Calculated properties

PBE0 gives tetragonal Mo5Si3 (I4/mcm) a lattice constant a of 9.597 Å and a lattice constant c of 4.872 Å. In experiments on Mo5Si3 (I4/mcm), a = 9.642, c = 4.909 Å. BLYP predicts that tetragonal RbPb2Br5 (I4/mcm) has a lattice constant a of 8.867 Å and a lattice constant c of 16.006 Å. As measured, it has a = 8.445, c = 14.593 Å (tetragonal (NH4)Pb2Br5 type, 300 K, synchrotron X-ray powder diffraction). AM05 gives C15 HfV2 (Fd-3m) a lattice constant a of 7.218 Å. In the lab, it shows a = 7.386 Å (cubic). BEEF-vdW gives thiospinel CuV2S4 a lattice constant a of 9.948 Å. In experiments on it, a = 9.824 Å (spinel). r²SCANh predicts that L12 Pd3Sn (Pm-3m) has a lattice constant a of 3.991 Å. As measured, it has a = 3.968 Å (297 K, X-ray diffraction). DFT-PBE predicts that Ti2CS (P63/mmc) has a lattice constant a of 3.203 Å and a lattice constant c of 11.259 Å. When it is measured, a = 3.208, c = 11.21 Å (powder, 298 K, synchrotron X-ray diffraction). rVV10 predicts that cubic NaBrO3 (P213) has a lattice constant a of 6.686 Å. In experiments on NaBrO3 (P213), a = 6.733 Å (cubic). optB86b-vdW gives SrSeO4 (P21/c) a lattice constant a of 6.882 Å, a lattice constant b of 7.368 Å, a lattice constant c of 8.684 Å and a cell angle β of 127.12 degrees. In experiments on it, b = 7.34 Å (single crystal, single-crystal X-ray diffraction, on the paper's own axes). vdW-DF2 gives orthorhombic CsLu7Se11 (Cmce) a lattice constant a of 16.369 Å, a lattice constant b of 14.298 Å and a lattice constant c of 20.092 Å. In experiments on it, a = 15.849, b = 13.858, c = 19.509 Å (293 K, diffraction, on the paper's own axes). AM05 predicts that Ca4GdO(BO3)3 (Cm) has a lattice constant a of 8.070 Å, a lattice constant b of 15.993 Å, a lattice constant c of 3.544 Å and a cell angle β of 101.28 degrees. In the lab, it shows a = 8.105, b = 16.032, c = 3.56 Å (295 K, powder XRD, on the paper's own axes). rev-vdW-DF2 predicts that CsCl-type CsBr has a lattice constant a of 4.272 Å. Experimentally, it has a = 4.29 Å (cubic CsCl type, quoted experimental value). revTPSS gives cubic Laves phase YIr2 a lattice constant a of 7.502 Å. Experimentally, it has a = 7.5 Å (diffraction). B3LYP gives γ-InSe (remark: it relaxed far from the starting structure) a lattice constant a of 4.139 Å and a lattice constant c of 39.268 Å. Experimentally, InSe (R3m) has a = 4.001 Å (γ, single crystal). rVV10 gives D8₈ Mn5Si3 a lattice constant a of 6.781 Å and a lattice constant c of 4.656 Å. In experiments on it, a = 6.912, c = 4.81 Å (hexagonal). DFT-HSE06 gives FeB-type ThSi a lattice constant a of 7.861 Å, a lattice constant b of 4.152 Å and a lattice constant c of 5.920 Å. Measurements on it find a = 7.88, b = 4.15, c = 5.89 Å (diffraction, on the paper's own axes). B3LYP predicts that cubic MnGa4 (Im-3m) has a lattice constant a of 5.716 Å. Experimentally, it has a = 5.596 Å (cubic PtHg4 type, 300 K, powder X-ray diffraction). r²SCANh predicts that γ-CsPbI3 (Pnma) has a lattice constant a of 9.062 Å, a lattice constant b of 12.559 Å and a lattice constant c of 8.556 Å. In the lab, it shows a = 8.864, b = 12.484, c = 8.578 Å (295 K, diffraction, on the paper's own axes). PBE0 predicts that D019 LaAl3 has a lattice constant a of 6.612 Å and a lattice constant c of 4.695 Å. Measurements on LaAl3 (P63/mmc) find a = 6.662, c = 4.609 Å (powder, X-ray diffraction). DFT-r2SCAN predicts that hexagonal Cs3As (P63cm) has a lattice constant a of 10.892 Å and a lattice constant c of 11.290 Å. When it is measured, a = 10.783, c = 11.147 Å (single crystal, 293 K, single-crystal X-ray diffraction). HSE06+D3 predicts that ThS (Fm-3m) has a lattice constant a of 5.616 Å. Experimentally, ThS (Fm-3m) has a = 5.685 Å (NaCl type, 298 K). r²SCAN+D4 gives 1T-HfTe2 a lattice constant a of 3.992 Å and a lattice constant c of 6.844 Å. Experimentally, it has a = 3.949, c = 6.651 Å (octahedral, metal-rich sample). vdW-DF2 gives cubic BaF2 (Fm-3m) a lattice constant a of 6.323 Å. As measured, BaF2 (Fm-3m) has a = 6.2 Å (298 K). vdW-DF-cx gives hexagonal YSi2 (P6/mmm) a lattice constant a of 4.080 Å and a lattice constant c of 3.906 Å. Measurements on YSi2 (P6/mmm) find a = 3.83, c = 4.14 Å (diffraction). OFR2 predicts that argyrodite (Ag8GeS6) (remark: it relaxed far from the starting structure) has a lattice constant a of 15.046 Å, a lattice constant b of 7.399 Å and a lattice constant c of 10.517 Å. When it is measured, a = 15.147, b = 7.469, c = 10.584 Å (powder X-ray diffraction, on the paper's own axes). RPBE gives C14 GdRu2 a lattice constant a of 5.317 Å and a lattice constant c of 9.053 Å. Experiment gives GdRu2 (P63/mmc) a = 5.271, c = 8.904 Å (MgZn2 type). revTPSS gives gamma′-Fe4N (Pm-3m) a lattice constant a of 3.751 Å. As measured, it has a = 3.79 Å (cubic). r²SCAN+rVV10 predicts that C15 ZrFe2 has a lattice constant a of 7.075 Å. Measurements on it find a = 7.074 Å (C15 Laves, polycrystal, X-ray diffraction). B3LYP gives L12 ErPt3 a lattice constant a of 4.138 Å. In the lab, it shows a = 4.05 Å (ordered Cu3Au type). rev-vdW-DF2 gives hexagonal Laves phase TaFe2 a lattice constant a of 4.725 Å and a lattice constant c of 7.790 Å. Measurements on TaFe2 (P63/mmc) find a = 4.81, c = 7.86 Å (C14). PBE0 gives B20 ReSi a lattice constant a of 4.754 Å. In experiments on it, a = 4.775 Å (powder). rev-vdW-DF2 predicts that orthorhombic CaBi2 (Cmcm) has a lattice constant a of 4.743 Å, a lattice constant b of 17.060 Å and a lattice constant c of 4.544 Å. In the lab, it shows a = 4.721, c = 4.619 Å (ZrSi2-type orthorhombic, 273 K, Cmcm setting, powder X-ray diffraction, on the paper's own axes). r²SCAN+D4 predicts that RuB2-type OsB2 has a lattice constant a of 2.869 Å, a lattice constant b of 4.672 Å and a lattice constant c of 4.067 Å. In experiments on OsB2 (Pmmn), a = 4.684, b = 2.871, c = 4.075 Å (on the paper's own axes).